DFT results

Pt₂Ge₃Se₅ (R3̄m), at 6 GPa by r2SCAN meta-GGA (remark: doubtful) => electronic density of states near the Fermi level (within about 0.2 eV) 0.378 states/eV per atom
NiCo₃ (P6̄m2), (0001) biaxial strain, ε = -0.5% by rSCAN => electronic density of states near the Fermi level (within about 0.2 eV) 0.759 states/eV per atom, average electron speed at the Fermi level 3.755 10⁵ m/s, DOS spin polarization near E_F -66.67 %, highest spin magnetic moment among all atomic sites 1.804 μ_B, E_strain 0.910 meV/atom, mean in-plane stress (negative in compression) -2.682 GPa
Nb3TeSe (Cmcm) by OFR2 (remark: doubtful) => electronic density of states near the Fermi level (within about 0.2 eV) 0.495 states/eV per atom
AlPd₆Mg (P4/mmm) by DFT (PBEsol) => electronic density of states near the Fermi level (within about 0.2 eV) 0.949 states/eV per atom, Voigt–Reuss–Hill shear modulus 49.95 GPa, Hill-averaged Young's modulus 136.4 GPa, elastic constant C11 197.3 GPa, elastic constant C12 151.3 GPa, elastic constant C13 153.3 GPa
IrLaMgGe₂ (I4̄m2), [001] axis strained by +3.6%, remaining dimensions unchanged by TPSS => electronic density of states near the Fermi level (within about 0.2 eV) 0.486 states/eV per atom, E_strain 13.11 meV/atom, axial stress under uniaxial loading (tensile positive) 5.714 GPa
Rh₂SrBaO₆ (P3m1), (0001) biaxial strain, ε = +2.4% by DFT (PBEsol) => electronic density of states near the Fermi level (within about 0.2 eV) 0.587 states/eV per atom, E_strain 6.737 meV/atom, mean in-plane stress (negative in compression) 3.329 GPa
Al₅Rh₂Ta (Cm) by TM => electronic density of states near the Fermi level (within about 0.2 eV) 0.333 states/eV per atom
FeMnPtAu5 (Pmm2) by r2SCAN meta-GGA => electronic density of states near the Fermi level (within about 0.2 eV) 0.408 states/eV per atom, DOS spin polarization near E_F -37.48 %, Voigt–Reuss–Hill shear modulus 27.66 GPa, Hill-averaged Young's modulus 78.26 GPa, highest spin magnetic moment among all atomic sites 4.275 μ_B, Poisson's ratio (Hill) 0.415
Sn₂Ga₃ (R3̄m) by BLYP => electronic density of states near the Fermi level (within about 0.2 eV) 0.450 states/eV per atom
T′-lanthanum cuprate, [001]–[110] shear strain: +3.6% by r2SCAN meta-GGA => electronic density of states near the Fermi level (within about 0.2 eV) 0.108 states/eV per atom, E_strain 2.737 meV/atom, shearing stress 1.695 GPa
Hf₃B₂N (P3̄m1), +1.2% [0001] uniaxial strain by r2SCAN meta-GGA => electronic density of states near the Fermi level (within about 0.2 eV) 0.272 states/eV per atom, E_strain 1.864 meV/atom, axial stress under uniaxial loading (tensile positive) 3.551 GPa
Ni₂Co₃Mo₃ (Pmm2) by AM05+SOC => electronic density of states near the Fermi level (within about 0.2 eV) 1.124 states/eV per atom, highest spin magnetic moment among all atomic sites 1.425 μ_B, maximum absolute local orbital moment 0.074 μ_B
AlMn₂Ti (P4/mmm) by DFT-LDA => electronic density of states near the Fermi level (within about 0.2 eV) 0.669 states/eV per atom, average electron speed at the Fermi level 2.259 10⁵ m/s, DOS spin polarization near E_F -53.30 %, highest spin magnetic moment among all atomic sites 1.579 μ_B
Sn₂V (P6₄22), cell parameters taken from NbSn₂ by vdW-DF-cx => electronic density of states near the Fermi level (within about 0.2 eV) 0.719 states/eV per atom, DOS spin polarization near E_F 24.85 %, highest spin magnetic moment among all atomic sites 0.680 μ_B
HfZrPt2Pd4 (P4/mmm), +1.6% biaxial strain in the (110) plane by vdW-DF3-opt2 (remark: doubtful: the average over energy may be far from the value at the Fermi level itself, and can even change the other way) => electronic density of states near the Fermi level (within about 0.2 eV) 0.301 states/eV per atom
PdPt₄MgSb (P4/mmm) by HSE06 hybrid DFT => electronic density of states near the Fermi level (within about 0.2 eV) 0.243 states/eV per atom
SnAu₃Pt₄ (I4/mmm) by LDA (VWN) => electronic density of states near the Fermi level (within about 0.2 eV) 0.383 states/eV per atom
WV₃CN₂ (Imm2), (010) in-plane biaxial strain of +2.4%, no out-of-plane cell relaxation by DFT (PBEsol) => electronic density of states near the Fermi level (within about 0.2 eV) 0.640 states/eV per atom, E_strain 26.18 meV/atom, mean in-plane stress (negative in compression) 16.80 GPa
L12 Rh₃Ti, [110]–[001] shear strain: +5.4% by HSE03 => electronic density of states near the Fermi level (within about 0.2 eV) 0.644 states/eV per atom, average electron speed at the Fermi level 5.371 10⁵ m/s
Mo2W5 (R-3m) by r2SCAN+D3(BJ)-ATM+SOC => electronic density of states near the Fermi level (within about 0.2 eV) 0.426 states/eV per atom
CdGeBi₂ (I4̄2d) by r2SCAN meta-GGA => electronic density of states near the Fermi level (within about 0.2 eV) 0.072 states/eV per atom
Ni₃PtV₂ (P4/mmm), cell parameters taken from V₂FeNi₃ by HSE06 hybrid DFT => electronic density of states near the Fermi level (within about 0.2 eV) 0.672 states/eV per atom
La₃B₂C₂N₂ (C2/m), (100) biaxial strain, ε = -1% by r2SCAN meta-GGA => electronic density of states near the Fermi level (within about 0.2 eV) 0.218 states/eV per atom, E_strain 2.087 meV/atom, mean in-plane stress (negative in compression) -1.981 GPa
Ni (Fm-3m), +1.5% uniaxial strain along [111] by DFT (PBEsol) => electronic density of states near the Fermi level (within about 0.2 eV) 1.696 states/eV per atom, average electron speed at the Fermi level 2.777 10⁵ m/s, DOS spin polarization near E_F -80.08 %, highest spin magnetic moment among all atomic sites 0.610 μ_B, E_strain 2.405 meV/atom, axial stress under uniaxial loading (tensile positive) 5.128 GPa [measured: unstrained Ni (Fm-3m): ordered moment = 0.62 μB (for Ni, neutron scattering)]
Ga₂Mn₂Y₂B (C2/m), (100) biaxial strain, ε = +1% by HSE06 hybrid DFT => electronic density of states near the Fermi level (within about 0.2 eV) 0.375 states/eV per atom, E_strain 2.086 meV/atom, mean in-plane stress (negative in compression) 1.933 GPa
In₄Cu₅ (I4/mmm) by r2SCAN meta-GGA => electronic density of states near the Fermi level (within about 0.2 eV) 0.335 states/eV per atom
CV₂ (P3̄m1), +2.4% [0001] uniaxial strain by HISS => electronic density of states near the Fermi level (within about 0.2 eV) 0.329 states/eV per atom, average electron speed at the Fermi level 2.844 10⁵ m/s, E_strain 9.623 meV/atom, axial stress under uniaxial loading (tensile positive) 11.78 GPa
MoTiN₂ (R3̄m) by DFT-LDA => electronic density of states near the Fermi level (within about 0.2 eV) 0.555 states/eV per atom, average electron speed at the Fermi level 5.222 10⁵ m/s
Co₂U (Fd3̄m) by DFT-LDA => electronic density of states near the Fermi level (within about 0.2 eV) 1.707 states/eV per atom, DOS spin polarization near E_F 18.93 %, highest spin magnetic moment among all atomic sites 0.513 μ_B
CoAu₂Nb (P4/mmm) by PBEsol+SOC => electronic density of states near the Fermi level (within about 0.2 eV) 1.363 states/eV per atom, highest spin magnetic moment among all atomic sites 1.097 μ_B, maximum absolute local orbital moment 0.005 μ_B
MoSrS₃ (Pm3̄m) by AM05 => electronic density of states near the Fermi level (within about 0.2 eV) 0.506 states/eV per atom
vanadium disulfide (VS₂) (P3̄m1) by r2SCAN+rVV10 => electronic density of states near the Fermi level (within about 0.2 eV) 0.737 states/eV per atom, average electron speed at the Fermi level 3.063 10⁵ m/s